* Hf2TiS6, sheet: HSEsol calculated smallest direct gap 1.330 eV
* In₉Co₂K (space group P6/mmm, no. 191), (101̄0)-plane biaxial strain: +3%: MACE-MPA-0 (machine-learned potential) energy relative to the unstrained cell 7.764 meV/atom, mean in-plane stress, positive in tension 1.593 GPa
* Ca6MgTl (space group R-3m), -3% biaxial strain in the (0001) plane: SevenNet-l3i5 (machine-learned potential) energy relative to the unstrained cell 7.832 meV/atom, mean in-plane stress, positive in tension -1.186 GPa
* gamma′-Fe4C (space group Pm-3m), spins alternating (111) planes: DFT-LDA net magnetic moment 0.00 μB/atom
* MoHfS₂Te₂ (space group P3m1, no. 156): DFT-LDA formation energy -0.83 eV/atom
* Sc₂CdO₄ (space group Fd3̄m, no. 227): WC (remark: doubtful) hole mass (harmonic mean over directions) 0.872 m_e
* Sc₂Se₂Te, two-dimensional (2D) nanosheet, +2.4% equibiaxial in-plane strain: DFT (r2SCAN) mean electron effective mass 1.05 m_e
* Zn₄PbS₅ (space group R3m, no. 160): PW91 mean electron effective mass 0.97 m_e
* Al2AsSb (space group C222): DFT (PBEsol) formation energy -0.25 eV/atom
* TaS₂, two-dimensional (2D) nanosheet, +1% equibiaxial in-plane strain: DFT (PBEsol) density of states within about 0.2 eV of the Fermi level 0.748 states/eV per atom, energy relative to the unstrained cell 2.791 meV/atom, mean in-plane stress, positive in tension 1.581 N/m
* D03 Mn₃Si: DFT (PBEsol) (remark: doubtful) volume 10.9 Å³/atom; vs lab value: volume 11.67 Å³/atom (diffraction)
* MoWSi₄ (space group P2, no. 3), (100)-plane biaxial strain: +1.5%: LAK volume 13.8 Å³/atom